When Y2InP3 (yttrium indium phosphide) [P-6m2] is calculated with WC, the density of states within about 0.2 eV of the Fermi level is 0.208 states/eV per atom.
When ZrTi4N5 (zirconium titanium nitride) [I4/m] is calculated with r²SCAN+rVV10, the density of states within about 0.2 eV of the Fermi level is 0.422 states/eV per atom.
When MgPtMnO4 (magnesium platinum manganese oxide) [Imma] (spins ferromagnetic) is calculated with PBEsol, the magnetic moment is 0.43 μB per atom.
When PbRuO3 (lead ruthenium oxide) [Pm-3m] (at 7.5 GPa) is calculated with RPBE, the magnetic moment is 0.31 μB per atom.
We ran optB88-vdW on Au3Cd2 [C2/m] and found that its density of states within about 0.2 eV of the Fermi level is 0.265 states/eV per atom.
We ran MACE-MPA-0 (machine-learned potential) on hR3-calcium disilicide and found that its formation energy is -0.41 eV per atom. Measurements on CaSi2 (C12, R-3m) find a formation enthalpy of -151 kJ/mol (298 K).
When MgAgCu intermetallic [Imma] is calculated with EAM (force field), the volume is 17.5 Å³ per atom.
When zinc blende boron monophosphide is calculated with PBE+D3, the volume is 11.8 Å³ per atom. In the lab, it shows a volume of 11.68 Å³/atom (diffraction).